Calculated properties

YPO4 (space group P6422) was studied in DFT-HSE06, where its computed least direct gap equals 7.26 eV and its computed band gap with spin-orbit coupling equals 7.26 eV. As measured, YPO4 (I41/amd) has an optical gap of 8.55 eV (powder, 7 K, exciton peak in VUV luminescence excitation spectrum) and a band gap of 8.1 eV.
Within DFT-HSE06, orthorhombic AsMg<sub>2</sub>N<sub>3</sub> (space group Cmc2<sub>1</sub>) is found to have a computed least direct gap of 4.22 eV.
Li2Ge2O5 (space group Ccc2) was studied in DFT-HSE06, where its computed least direct gap equals 5.50 eV, its computed band gap with spin-orbit coupling equals 5.35 eV, its density equals 3.49 g/cm³ and its energy above competing phases equals -1 meV/atom.
Within DFT-HSE06, monoclinic Mg<sub>6</sub>S<sub>5</sub>Te (space group C2/m) is found to have a computed least direct gap of 2.76 eV, a computed band gap with spin-orbit coupling of 2.72 eV, a density of 3.17 g/cm³ and an energy above competing phases of 63 meV/atom.
monoclinic CdCu<sub>2</sub>GeS<sub>3</sub>Te (space group C2) was studied in DFT-HSE06, where its computed least direct gap equals 1.38 eV, its density equals 5.04 g/cm³ and its energy above competing phases equals 27 meV/atom.
Within DFT-HSE06, orthorhombic LaOS (space group Cmce) is found to have a computed least direct gap of 3.08 eV and a computed band gap with spin-orbit coupling of 2.50 eV. In experiments on LaOS (Cmce), the band gap is 2.56 eV (powder, diffuse reflectance).
Ag2GeS3 (space group P21/c) was studied in DFT-HSE06, where its computed least direct gap equals 2.23 eV. When Ag2GeS3 (Cmc21) is measured, the smallest direct gap is 2.13 eV (powder, UV-vis diffuse reflectance).
Within DFT-r2SCAN, monoclinic CdMg<sub>2</sub>Te<sub>5</sub>Zn<sub>2</sub> (space group C2) is found to have a computed least direct gap of 2.13 eV.
orthorhombic Al<sub>2</sub>InN<sub>3</sub> (space group Cmc2<sub>1</sub>) was studied in r²SCANh, where its computed least direct gap equals 3.49 eV, its computed band gap with spin-orbit coupling equals 3.49 eV, its density equals 4.95 g/cm³ and its energy above competing phases equals 8 meV/atom.
Within DFT-HSE06, tetragonal CdGeIn<sub>2</sub>P<sub>4</sub> (space group I-42m) is found to have a computed least direct gap of 1.58 eV and a computed band gap with spin-orbit coupling of 1.56 eV.
Within DFT-HSE06, Sr3AsP2 (space group P-62m) is found to have a computed least direct gap of 1.77 eV, a density of 3.78 g/cm³ and an energy above competing phases of 10 meV/atom.
monoclinic LaO<sub>4</sub>Y (space group Cm) was studied in DFT-HSE06, where its computed least direct gap equals 5.55 eV, its density equals 5.75 g/cm³ and its energy above competing phases equals 43 meV/atom.
Within DFT-HSE06, stannite copper cadmium germanium selenide (space group I-42m) is found to have a computed least direct gap of 0.93 eV, a computed band gap with spin-orbit coupling of 0.85 eV, a density of 5.58 g/cm³ and an energy above competing phases of -13 meV/atom. In the lab, it shows a band gap of 1.29 eV (300 K), a band gap of 1.2 eV (tetragonal stannite, single crystal, 300 K, optical absorption) and a density of 5.707 g/cm³ (stannite, 300 K, X-ray).
Within DFT-HSE06, cubic potassium trithioantimonate(III) (K<sub>3</sub>SbS<sub>3</sub>) (space group P2<sub>1</sub>3) is found to have a computed least direct gap of 3.65 eV and a computed band gap with spin-orbit coupling of 3.51 eV.
Within r²SCAN+rVV10, tetragonal CdMgS<sub>4</sub>Zn<sub>2</sub> (space group I-4) is found to have a computed least direct gap of 2.62 eV.
BiScS3 (space group R3c) was studied in DFT-HSE06, where its computed least direct gap equals 2.48 eV, its computed band gap with spin-orbit coupling equals 1.64 eV, its density equals 4.85 g/cm³ and its energy above competing phases equals 40 meV/atom.
monoclinic O<sub>10</sub>Sc<sub>2</sub>Se<sub>3</sub> (space group P2<sub>1</sub>/c) was studied in DFT-HSE06, where its computed least direct gap equals 5.73 eV.
monoclinic Cu<sub>2</sub>SSe<sub>3</sub>SiZn (space group Cm) was studied in DFT-HSE06, where its computed least direct gap equals 1.82 eV and its computed band gap with spin-orbit coupling equals 1.79 eV.
TlBS3 (space group P21/c) was studied in DFT-HSE06, where its computed least direct gap equals 2.80 eV and its computed band gap with spin-orbit coupling equals 2.46 eV.
Within DFT-HSE06, trigonal F<sub>6</sub>InLiZn (space group P321) is found to have a computed least direct gap of 6.59 eV.
cubic Ba<sub>2</sub>O<sub>6</sub>SrU (space group Fm-3m) was studied in DFT-HSE06, where its computed least direct gap equals 4.23 eV.
tetragonal Ag<sub>2</sub>HgSe<sub>4</sub>Si (space group I-42m) was studied in DFT-HSE06, where its computed least direct gap equals 1.00 eV.
tetragonal Al<sub>2</sub>PSb (space group P-4m2) was studied in HSEsol, where its computed least direct gap equals 1.17 eV, its computed band gap with spin-orbit coupling equals 0.97 eV, its density equals 3.55 g/cm³ and its energy above competing phases equals 73 meV/atom.
Within r²SCAN+U, monoclinic Ga<sub>4</sub>O<sub>9</sub>V<sub>2</sub> (space group C2/c) is found to have a computed least direct gap of 1.19 eV and a computed band gap with spin-orbit coupling of 1.18 eV.
tetragonal Al<sub>2</sub>MgN<sub>4</sub>Si (space group I-42m) was studied in DFT-HSE06, where its computed least direct gap equals 4.69 eV, its density equals 3.22 g/cm³ and its energy above competing phases equals 44 meV/atom.
Within DFT-HSE06, Cd5TeS4 (space group I-4) is found to have a computed least direct gap of 1.91 eV. Experiment gives CdS0.8Te0.2 (alloy, wurtzite, P63mc) an optical gap of 2.0 eV (film, direct allowed transition, optical transmission).
Within DFT-HSE06, LiYMo2O8 (space group P-1) is found to have a computed least direct gap of 4.97 eV, a computed band gap with spin-orbit coupling of 4.94 eV, a density of 4.38 g/cm³ and an energy above competing phases of 53 meV/atom. When LiYMo2O8 (scheelite, I41/a) is measured, the density is 4.67 g/cm³ (single crystal).
Within DFT-HSE06, rhombohedral SSb<sub>2</sub>Se<sub>2</sub> (space group R-3m) is found to have a computed least direct gap of 0.36 eV. Measurements on SSb2Se2 (alloy, Pnma) find a band gap of 1.25 eV (nanostructure, optical absorption).
Within DFT-HSE06, β-calcium chromite is found to have a computed least direct gap of 4.70 eV.
tetragonal NbO<sub>4</sub>Si (space group I4<sub>1</sub>/amd) was studied in DFT-HSE06, where its computed least direct gap equals 2.58 eV.
HgAl2S4 (space group I-4) was studied in DFT-r2SCAN, where its computed least direct gap equals 2.61 eV.
Within DFT-HSE06, orthorhombic Ca<sub>2</sub>STe<sub>2</sub>Zn (space group Cmc2<sub>1</sub>) is found to have a computed least direct gap of 2.76 eV, a density of 4.10 g/cm³ and an energy above competing phases of 114 meV/atom.